DFT results

When Sr2CoMoO6 in Fm-3m is calculated with r2SCAN+U, the calculated min. direct gap is 1.90 eV.
We ran rev-vdW-DF2 on NaHCl2 in P6_3/mmc and found that its calculated min. direct gap is 4.91 eV.
We ran DFT-HSE06 on ZrTeS in P3m1 and found that its calculated min. direct gap is 0.87 eV.
In experiments on Cs0.5Rb0.5SnI3 (alloy, Pnma), the band gap is 1.5 eV (film, photoluminescence peak). When CsRbSn2I6 in P6_3/mmc is calculated with DFT-HSE06, the calculated min. direct gap is 1.98 eV.
When NH4SnI5 in P-42m is calculated with DFT-HSE06, the calculated min. direct gap is 1.50 eV.
We ran DFT-HSE06 on CuAuI4 in P4_2/mcm and found that its calculated min. direct gap is 1.15 eV, its calculated density is 3.71 g/cm3 and its energy relative to competing phases is 10 meV atom⁻¹.
When SrCaGe in Pnma is calculated with DFT-HSE06, the calculated min. direct gap is 0.88 eV.
In experiments on Cs2Te (Pnma), the band gap is 3.3 eV. We ran DFT-HSE06 on Cs2Te in Fm-3m and found that its calculated min. direct gap is 2.99 eV.
We ran r2SCAN+rVV10 on NaGdGeO4 in Pnma and found that its calculated min. direct gap is 4.28 eV.
When HfSnSe2S in Pnma is calculated with HSE06+D3, the calculated min. direct gap is 1.10 eV, the calculated density is 6.72 g/cm3 and the energy relative to competing phases is 1 meV atom⁻¹.
We ran DFT-HSE06 on Te4Se5 in P3m1 and found that its calculated min. direct gap is 0.33 eV.
We ran DFT-r2SCAN on Rb17Gd5O16 in Cm and found that its calculated min. direct gap is 2.20 eV.
When AgInP2Se6 in P-31c is calculated with r2SCAN+rVV10, the calculated min. direct gap is 1.04 eV.
We ran DFT-HSE06 on NaPo in P6_3/mmc and found that its calculated min. direct gap is 0.11 eV.
In experiments on Na4MgSi2Se6 (C2), the band gap is 2.85 eV (UV-vis-NIR diffuse reflectance). When Na4MgSi2Se6 in C2 is calculated with DFT-HSE06, the calculated min. direct gap is 3.77 eV.
We ran DFT-HSE06 on BiIn2GaS6 in P21/m and found that its calculated min. direct gap is 2.76 eV.
When AgCuCl2 in R3m is calculated with r2SCAN+rVV10, the calculated min. direct gap is 0.85 eV.
We ran r2SCAN+rVV10 on PbB2O3F2 in C2/m and found that its calculated min. direct gap is 2.85 eV.
When Ag4ZrS4 in I-42m is calculated with HSEsol, the calculated min. direct gap is 2.76 eV, the calculated density is 5.33 g/cm3 and the energy relative to competing phases is 35 meV atom⁻¹.
We ran r2SCAN+U on MnF3 in R-3 and found that its calculated min. direct gap is 0.79 eV.
When NaF (Fm-3m) is measured, the band gap is 11.5 eV (approximate). When NaF (cubic, Fm-3m) is measured, the density is 2.79 g/cm³ (single crystal, 298 K). When NaF in P6_3/mmc is calculated with DFT-HSE06, the calculated min. direct gap is 8.36 eV and the calculated density is 2.78 g/cm3.
In experiments on LiGaO2 (Pna21), the band gap is 5.6 eV (powder, optical band gap). When LiGaO2 in I4_1/amd is calculated with DFT-PBE, the calculated min. direct gap is 3.46 eV.
When CsCuF5 in Cmc2_1 is calculated with DFT-r2SCAN, the calculated min. direct gap is 0.90 eV.
We ran DFT-HSE06 on Na4SiO4 in I-4 and found that its calculated min. direct gap is 3.72 eV.
We ran DFT-HSE06 on NbI2Br2 in C2/m and found that its calculated min. direct gap is 0.71 eV.
When ZnMnCl4 in I-4 is calculated with r2SCAN+U+rVV10, the calculated min. direct gap is 4.40 eV.
When ordered W0.5Mo0.5F3 in P2_1/c is calculated with DFT-r2SCAN, the calculated min. direct gap is 1.73 eV.
We ran DFT-HSE06 on LiVF3 in Fddd and found that its calculated min. direct gap is 4.22 eV.
When Cs2SnSiTe4 in I-42m is calculated with DFT-HSE06, the calculated min. direct gap is 1.84 eV.
When Rb2AgIrBr6 in Fm-3m is calculated with DFT-HSE06, the calculated min. direct gap is 1.60 eV.
We ran DFT-HSE06 on ZnIn2Br4 in P2_1 and found that its calculated min. direct gap is 3.42 eV.
We ran DFT-HSE06 on Ca4P2Te in R-3m and found that its calculated min. direct gap is 2.83 eV, its calculated density is 2.91 g/cm3 and its energy relative to competing phases is 10 meV atom⁻¹.